Computed values

[DFT-PBEsol] ordered TiSi0.5Ge0.5 (Cmmm, #65): cell volume per atom = 14.8 A^3/atom
[DFT-PBEsol] ordered Si0.375Ge0.625 (P-43m, #215): cell volume per atom = 21.6 A^3/atom
[PET-OMAD-S+D3(BJ) (machine-learned potential)] GeO2 (I-42d, #122): cell volume per atom = 15.5 A^3/atom [lab value: GeO2 (P42/mnm): volume 9.22 Å³/atom (diffraction)]
[DFT-r2SCAN] ordered Sc0.25In0.5Al0.25N (R-3m, #166), (0001) in-plane biaxial strain of +1.2%: cell volume per atom = 11.5 A^3/atom
[BEEF-vdW] BaPd2P4 (I4/mmm): cell volume per atom = 20.6 A^3/atom
[DFT-r2SCAN] Ni-Au-Cd compound NiAu4Cd (P4/mmm, #123): cell volume per atom = 16.7 A^3/atom
[LC-ωPBE] ordered Ta0.5Nb0.5AsP (P-1, #2): cell volume per atom = 16.3 A^3/atom
[r²SCAN+rVV10] VRuCoSi3 (R3m): cell volume per atom = 13.9 A^3/atom
[SevenNet-l3i5 (machine-learned potential)] barium tungsten fluoride BaWF6 (Fm-3m, #225), -2% axial strain in the [001] direction: cell volume per atom = 24.3 A^3/atom
[DFT-PBEsol] ScAgSeTe (R-3m, #166), at p = 1 GPa: cell volume per atom = 23.5 A^3/atom
[DFT-r2SCAN] ReAgF6 (R-3): cell volume per atom = 15.4 A^3/atom
[DFT (LDA)] ordered Si0.5Ge0.5 (Pmma, #51): cell volume per atom = 20.9 A^3/atom
[PET-OMat-S (machine-learned potential)] ordered CuAl0.5Ga0.5Se2 (I-4, #82): cell volume per atom = 22.4 A^3/atom
[DFT-r2SCAN] ordered Ca2Zn0.5Cd0.5As2 (Cm, #8): cell volume per atom = 24.7 A^3/atom
[DFT (LDA)] lithium calcium cobalt hydride LiCaCoH6 (F-43m, #216), (110) in-plane biaxial strain of -2%: cell volume per atom = 7.8 A^3/atom
[SevenNet-l3i5 (machine-learned potential)] Sr-Hf-Pt compound SrHfPt (P4/nmm, #129): cell volume per atom = 26.8 A^3/atom